DFT results

According to r2SCAN+U, FeLiO5P in C2/m has a total magnetic moment per atom of 0.00 Bohr magnetons per atom.
According to r²SCAN, sodium lutetium fluoride in P3 has a bulk modulus B_0 of 92 GPa.
According to r2SCAN+rVV10, MgMnVTe3 in R3m has a maximum atomic magnetic moment μ_max of 4.35 Bohr magnetons, a magnetisation μ_0M of 0.15 T and an energy of the lowest non-ferromagnetic order relative to the ferromagnetic state of -114 meV per magnetic atom.
According to r²SCAN, sodium metasilicate in Cmc2_1 (spin-restricted) has a volume per atom of 12.7 Å^3/atom. As measured, Na2SiO3 (Cmc21) has a volume of 12.58 Å³/atom (diffraction).
According to r2SCAN+rVV10, Na5WO4N in Cmc21 has a density of 4.25 g/cm³, a decomposition energy ΔE_d (compound minus competing phases) of -10 meV/atom and an atomisation energy per atom of 4.49 eV atom⁻¹.
According to GGA-PBE, L12 Ti3Al in Pm-3m has a density of 4.26 g/cm³, a decomposition energy ΔE_d (compound minus competing phases) of 19 meV/atom, an atomisation energy per atom of 5.08 eV atom⁻¹ and a DOS at the Fermi level of 1.02 per eV per atom. In the lab, Ti3Al (P63/mmc) shows a density of 4.2 g/cm³.
According to HSE06, AgAlSiTe4 in I-4 has a calculated direct band gap of 2.45 eV, a density of 5.13 g/cm³ and a decomposition energy ΔE_d (compound minus competing phases) of 5 meV/atom.
According to r2SCAN+rVV10, GePt2SiTe2 in P2_1 has a total magnetic moment per atom of 0.00 Bohr magnetons per atom.
According to PBE0, BaF6Pb2 in P3 has a calculated direct band gap of 6.08 eV, a density of 7.34 g/cm³ and a decomposition energy ΔE_d (compound minus competing phases) of 42 meV/atom.
According to r²SCAN, Ag2Au5In3Pt2 in P4/mmm has a ΔH_f of -0.21 eV atom⁻¹.
At the HSE06 level, Be2O3Rb2 in I2_13 shows a volume per atom of 16.6 Å^3/atom.
According to r²SCAN, BaPd4Se6 in C2/m has a total magnetic moment per atom of 0.00 Bohr magnetons per atom.
At the r²SCAN level, HfLuNbO6 in P312 shows a volume per atom of 12.8 Å^3/atom.
According to r2SCAN+D4, AsBr4GeH3 in P2_1 has a volume per atom of 26.1 Å^3/atom.
According to r2SCAN+U, MgMnTiO4 in Imma has a band-edge d-orbital character (lesser of donor at the valence edge and acceptor at the conduction edge) of 46 %.
According to r2SCAN+U+rVV10, cesium nickel chloride in Pm-3m has a volume per atom of 23.7 Å^3/atom. Experimentally, CsNiCl3 (P63/mmc) has a volume of 25.93 Å³/atom (100 K, diffraction).
According to r2SCAN+rVV10, As2NaNbO8 in C2/m has a bulk modulus B_0 of 46 GPa.
According to GGA-PBE, N4V5Zr3 in Pmm2 has a shear modulus of elasticity of 124 GPa and an elastic modulus (E) of 312 GPa.
According to GGA-PBE, GdN2NbS in Cmcm has a maximum atomic magnetic moment μ_max of 6.81 Bohr magnetons, a magnetisation μ_0M of 0.00 T, a modulus of the electron spin polarization P(E_F) of 0.0 % and an energy of the lowest non-ferromagnetic order relative to the ferromagnetic state of -2 meV per magnetic atom.
At the r²SCAN level, BaNa12Sr4 in P-6m2 shows a density of 1.67 g/cm³, a decomposition energy ΔE_d (compound minus competing phases) of 30 meV/atom, an atomisation energy per atom of 1.28 eV atom⁻¹ and a DOS at the Fermi level of 0.71 per eV per atom.
According to r²SCAN, LiMnSe2 in P3m1 has a maximum atomic magnetic moment μ_max of 3.91 Bohr magnetons, a magnetisation μ_0M of 0.49 T and a modulus of the electron spin polarization P(E_F) of 100 %.
At the HSE06 level, F2I2Ti in R3 shows a calculated direct band gap of 2.03 eV.
According to LDA, Co3LiMn3P4 in P-6m2 has a density of 6.58 g/cm³ and a DOS at the Fermi level of 0.62 per eV per atom.
At the r2SCAN+rVV10 level, Cl3FeH4N in Cm shows a ΔH_f of -0.86 eV atom⁻¹.
According to r2SCAN+rVV10, FeNi6V in P4/mmm has a total magnetic moment per atom of 0.65 Bohr magnetons per atom.
At the r²SCAN level, ordered Ba0.25Ca0.75Se in Pm-3m shows a mass fraction released as Se in the first step of 41.3 %.
According to r²SCAN, Zr6CoAu in Pm-3 has a volume per atom of 20.3 Å^3/atom.
At the r²SCAN level, H4ScY3 in P-43m shows a total magnetic moment per atom of 0.16 Bohr magnetons per atom.
According to r2SCAN+D3, lithium aluminum telluride in P3m1 has a density of 4.14 g/cm³.
According to r²SCAN, AlGaO3 in R-3 has a bulk modulus B of 245 GPa, a shear modulus of elasticity of 127 GPa and an elastic modulus (E) of 325 GPa.
According to the RPA on formation and cohesion (on PBEsol's orbitals), GePd3 in I4/mcm has an E_f (RPA) of -0.46 eV atom⁻¹ and a RPA atomization energy per atom of 4.02 eV atom⁻¹.
At the r²SCAN level, La4MgO4Te3 in R-3m shows a volume per atom of 23.2 Å^3/atom.